DFT results

formula	symmetry	system	theory	remark	result	expt.
C5H3ClN2O2	P1	at 2 GPa	SevenNet-0+D3(BJ) (machine-learned potential)	-	cell volume per atom 10.0 A^3/atom	C5H3ClN2O2 (P1) at ambient pressure: volume = 11.50 Å³/atom (100 K, diffraction)
Sn6SiO8	F-43m	at 7.5 GPa	HSE06	-	cell volume per atom 16.4 A^3/atom	Sn6SiO8 (P63mc) at ambient pressure: volume = 18.77 Å³/atom (diffraction)
LuRhF6	R-3	-	r2SCAN	-	Hill-averaged shear modulus G_H 22.92 GPa; Hill-averaged Young's modulus 49.67 GPa; C11 41.34 GPa; C12 -9.43 GPa; C13 21.69 GPa	-
TaAlSr2O6	P4/mmm	-	MS-PBEl	doubtful: it includes the strain energy of another functional's geometry	E_form -2.97 eV/atom	-
BSe	P-3m1	-	HSE06+D3	-	cell volume per atom 16.6 A^3/atom	-
TiCdN2	R-3m	-	N12-SX	-	calculated band gap 1.80 eV	-
γ-InSe	R3m	-	PET-OMat-S+D3(BJ) (machine-learned potential)	-	isotropic average of the lattice thermal conductivity tensor at 300 K 6.755 W/m-K; lattice thermal conductivity κ_⊥ (normal to c) at 300 K 9.410 W/m-K; κ_L along the c axis at 300 K 1.444 W/m-K; isotopically pure lattice thermal conductivity κ_pure at 300 K, averaged over x, y and z 6.871 W/m-K	thermal conductivity = 8.5 W/(m K) (in the basal plane, 295 K, beam-offset time-domain thermoreflectance), thermal conductivity = 0.76 W/(m K) (γ, along c)
Mo2ZnMgN4	P-3m1	-	PET-OMat-S (machine-learned potential)	-	E_form -0.60 eV/atom	-
InGa3AlAs2Sb3	Cm	at 6 GPa	r2SCAN	without LO-TO splitting	highest-frequency Γ mode without LO–TO splitting 362 cm^-1	-
Co2IrAl3	P4/mmm	-	PBEsol	-	transverse sound velocity v_t of the polycrystalline aggregate 3.669 km/s; θ_D from elastic constants 530.1 K	-
NbTaCaO6	Cm	-	r2SCAN	-	⟨d⟩ from the Ca site to its 6 NNs 2.386 angstrom	-
PbSWO6	P3	-	HSE06	-	calculated band gap 4.11 eV	-
Cu3AsSe4	P-43m	-	PET-OMat-S (machine-learned potential)	-	cell volume per atom 22.1 A^3/atom	-
InTiGa2	P4/mmm	-	HSE03	-	calculated band gap 0.00 eV	-
Hg3CdTe4	P-4m2	on the lattice of MgHg3Te4	N12	-	min. optical phonon freq. at Γ (imag. as negative) 21.70 cm^-1	-
HfS	I4_1md	-	r²SCAN+SOC	-	cell volume per atom 17.1 A^3/atom	-